DFT results

Ag2Zn2SiO5 (P-1) by PET-MAD, harmonic, on a structure that the potential relaxed and DFT didn't => lowest optical phonon at Γ (negative if imaginary) by a learned potential -12 cm⁻¹, highest phonon at Γ without the LO shift by a learned potential 1015 cm⁻¹, lowest phonon among the waves that double the cell (negative if imaginary) by a learned potential -11 cm⁻¹, most imaginary phonon (negative, or 0 if there is none) by a learned potential -12 cm⁻¹, top of the phonon spectrum by a learned potential 1015 cm⁻¹
Bi2CuInO6 (Pbca) by HSE06+D3 => net moment 0.00 μB/atom
Al2O2(CO3) (P-1) by HSE06+D3 => energy of formation -2.47 eV/atom
Zn2GaAlSb2Se2 (100) (P21) by r²SCAN+rVV10 => ionization energy 5.14 eV
MgNb2RuSe6 (P2/m) by r²SCAN+rVV10 => density 6.58 g/cm³, energy above competing phases 78 meV/atom, cohesive energy 4.75 eV/atom, states at Fermi level 0.13 per eV per atom
Y2CoTi2N5 (C2/m) by r²SCAN => density 5.93 g/cm³, cohesive energy 6.18 eV/atom
CaAlSbO4 (P21/c) by r²SCAN => net moment 0.00 μB/atom
SrCu3O4 (Cmmm) by r²SCAN+U => density 5.34 g/cm³, energy above competing phases 24 meV/atom
Lu2RuO5 (P42/m) by r²SCAN => density 8.81 g/cm³, energy above competing phases 81 meV/atom, cohesive energy 6.43 eV/atom
Ti7Co6Cu2Sb8 (Imm2) by r²SCAN => volume 17.6 Å³/atom
MgWN2 (R3m) by HSE06 => theoretical least direct gap 2.54 eV
SrNi3B3 (C2/m) by r²SCAN => energy of formation -0.32 eV/atom
Fe18O27·2H2O (C2) by r²SCAN+U+rVV10 => volume 10.0 Å³/atom
Rb2K2ZrPo4 (Pmmn) by r²SCAN => density 4.55 g/cm³, energy above competing phases 4 meV/atom, cohesive energy 3.00 eV/atom
GdBrCl (10-14) (P63mc) by r²SCAN+rVV10 (remark: may be polar) => surface energy 0.47 J/m2
NiPdF4 (P2/c) by r²SCAN+U => volume 12.3 Å³/atom
MgFeCu2 (Cm) by r²SCAN (remark: the magnetic order is undecided) => largest atomic moment 2.85 μB, magnetisation 0.57 T, size of the spin polarisation at Fermi level 21 %, lead of parallel spins over the best other order 0.0 meV per magnetic atom
NiCr3O6 (R-3) by r²SCAN+U => energy of formation -2.03 eV/atom
Cr2FeP3 (P21/c) by r²SCAN => density 5.54 g/cm³, cohesive energy 4.11 eV/atom, states at Fermi level 0.338 per eV per atom
HfZn2 (P6/mmm) by r²SCAN => volume 16.5 Å³/atom; vs experiment: HfZn2 (Fd-3m): volume 16.34 Å³/atom (diffraction)
ZnGa2SiS6 (Fdd2) by r²SCAN+rVV10 => volume 20.9 Å³/atom
Mn2CrTe3 (Ibam) by r²SCAN => net moment 0.00 μB/atom
Ba3Nb2Tc2O12 (Pn-3m) by HSE06 => net moment 0.00 μB/atom
AlSi3N5 (Pm), no spin by r²SCAN => density 3.20 g/cm³, cohesive energy 5.90 eV/atom
Al2Ge2O7 (C2/c) by r²SCAN => density 4.10 g/cm³, energy above competing phases 28 meV/atom, cohesive energy 5.64 eV/atom
In2S3 (P61) by r²SCAN+rVV10 => theoretical band gap 2.13 eV; vs experiment: In2S3 (β, I41/amd): band gap 2.0 eV
Ba2MoN2 (Pnma) by r²SCAN => energy of formation -0.71 eV/atom
Si2B11P (Cm) by diffusion Monte Carlo on cohesion (with LDA's fixed nodes) => cohesive energy by diffusion Monte Carlo 5.82 eV per atom
Mn2BiSb (P-6m2) by r²SCAN => theoretical band gap 0.00 eV
TiMn2SiC2 (P63/mmc) by r²SCAN => density 5.55 g/cm³, energy above competing phases 117 meV/atom, cohesive energy 5.56 eV/atom, states at Fermi level 0.33 per eV per atom
MgZrSnO4 (P21/c) by r²SCAN+rVV10 => energy of formation -2.83 eV/atom
MnAl2 (C2/c), no spin by r²SCAN => energy of formation -0.04 eV/atom